When Co$_{2}$Pt$_{2}$Ni$_{3}$ (C2/m, #12) (uniaxially strained by +2.4% along [010]) is calculated with PBEsol, the DOS near E$_{F}$ (about ±0.2 eV) is 1.081 states/eV per atom, the degree of spin polarisation around E$_{F}$ is -68.61 %, the maximum local spin moment is 1.823 μB, the strain energy is 3.762 meV per atom and the uniaxial stress (+ tensile, − compressive) is 4.229 GPa.
We ran r²SCAN+D4 on krypton (Fm$\bar{3}$m, #225) (under 3 GPa pressure) and found that its volume is 33.7 Å^3/atom.
We ran rev-vdW-DF2+U on Sr$_{2}$FeTaO$_{6}$ (P4/mmm, #123) ((001)-plane biaxial strain: +1%) (remark: doubtful: so small a gap may close between the k-points) and found that its calculated bandgap is 0.03 eV. Experiment gives Sr2FeTaO6 (alloy, Pnma) a band gap of 2.08 eV (nanostructure, diffuse reflectance).
We ran MACE-MPA-0+D3(BJ) (machine-learned potential) on Mg$_{2}$CdZnO$_{4}$ (Pm, #6) (+1.6% axial strain along [100] at fixed cross-section) and found that its strain energy is 1.706 meV per atom and its uniaxial stress (+ tensile, − compressive) is 2.619 GPa.